First-principles data

formula	space group	system	functional	remark	result	experimental value
ordered Mg0.1Cd0.1Hg0.8S0.8Se0.2	C2	-	HSE06	-	calculated E_gap 0.64 eV	-
ordered Ge0.75Si0.25	Pmmn	Sn at the Si position (SnSi), 25% Sn	HSE06	-	length of lattice vector a 4.024 Å; unit cell dimension b 8.054 Å; cell parameter along the c axis 5.677 Å; ⟨d⟩ from the doped site to its 4 NNs 2.586 Å; volumetric strain based on volume per atom 3.874 %	-
AlIrTcTa	F-43m	(110) face, 6.5 Å film	HSE12s	-	calculated E_gap 0.00 eV	-
SnIn2Ba5	Fmmm	neutral antisite Sn on the In sublattice (SnIn) (site 1 of 2), 32-atom cell	r2SCAN	-	density of states within about 0.4 eV of the Fermi energy 0.887 states/eV per atom	-
AuCu5Zn2	Pbam	Ni substituting for Au, 1 in 4	r²SCAN+rVV10	-	ΔE_sub 0.10 eV	-
K3BP2	C2/c	(110) face, 6.2 Å film	PET-OMat-S+D3(BJ) (machine-learned potential)	-	specific surface energy 0.37 J/m^2	-
Cd2RaP2	P-3m1	(11-20) face, 4.4 Å film	HSE06	-	IP 4.09 eV	-
Y2SSeH2	P-3m1	neutral H vacancy (VH), 54-atom cell	PBEsol	-	total spin magnetic moment of the cell 1 Bohr magnetons; largest on-site spin moment 0.067 Bohr magnetons	-
Sn5InO3F3Br3	P1	far pair	OFR2	doubtful: it includes the strain energy of another functional's geometry	defect–defect interaction energy (negative if attractive) -0.494 eV	-
ordered In0.75Ga0.25P	I212121	neutral P vacancy (VP) (next to 2 Ga and 2 In), 32-atom cell, from the pure elements	PBEsol	-	ΔEf 2.58 eV	-
WMo3P6As2	Cm	Se substituting for P (site 2 of 6), 1 in 18	r²SCAN+D3(BJ)	-	density of states within about 0.4 eV of the Fermi energy 0.168 states/eV per atom	-
Zn3PdBa4	Pmm2	Hg at the Zn position (HgZn) (site 3 of 3), 1 in 12	HISS	-	density of states within about 0.4 eV of the Fermi energy 0.694 states/eV per atom	-
ZrGeO4	P4/nbm	-	r2SCAN	-	volume per atom 10.3 Å3/atom	ZrGeO4 (I41/a): volume 10.41 Å³/atom (diffraction)
orthorhombic GaLaO3	Pnma	Al at the Ga position (AlGa), 25% Al	HSE06	-	calculated largest gap near EF 5.788 eV; calculated gap between the highest occupied and lowest unoccupied levels 5.788 eV	undoped GaLaO3 (Pnma): band gap 4.4 eV
ScLa2	R32	(10-10) face, 7.1 Å film	r²SCAN+SOC	doubtful: it includes the strain energy of another functional's geometry	specific surface energy 0.87 J/m^2	-
CoRuCaAs2	I-4m2	-	HSE06	-	calculated E_gap 0.00 eV	-
OsCs2Cl6	Fm-3m	neutral Os vacancy (VOs), 36-atom cell	MGGAC	-	density of states within about 0.4 eV of the Fermi energy 0.538 states/eV per atom; spin polarization near the Fermi level -0.63 %; total spin magnetic moment of the cell 7.997 Bohr magnetons; largest on-site spin moment 2.108 Bohr magnetons	-
Cd2MgTe3	Cc	-	r2SCAN	-	calculated E_gap 1.78 eV	-
Al3Rh3Ir2CoTi3	Imm2	-	MACE-MPA-0 (machine-learned potential)	doubtful: it relaxed to a cell whose proportions differ from the given one's by over 8%	vt (polycrystal) 2.460 km s⁻¹; Debye temperature from elastic wave velocities 342.9 K	-
CuP2	P21/c	(001) face, 13.7 Å film	PBEsol+D3(BJ)	doubtful: it includes the strain energy of another functional's geometry	specific surface energy 1.80 J/m^2	-
BiSrSe2F	P4/nmm	nanosheet, 1 layer	HSE06+D3	-	calculated minimum direct band gap 1.028 eV	-
YCuOSe	P4/nmm	(100) surface, 5.8 Å film	PBEsol	-	IP 3.40 eV	-
ordered Zr0.5Ti0.5Se0.5Te1.5	Pm	Al at the Ti position (AlTi), 1 in 4	r2SCAN	doubtful: it includes the strain energy of another functional's geometry	ΔE_sub 1.74 eV	-
FeMn	R-3m	-	MEAM (force field)	-	volume per atom 12.1 Å3/atom	-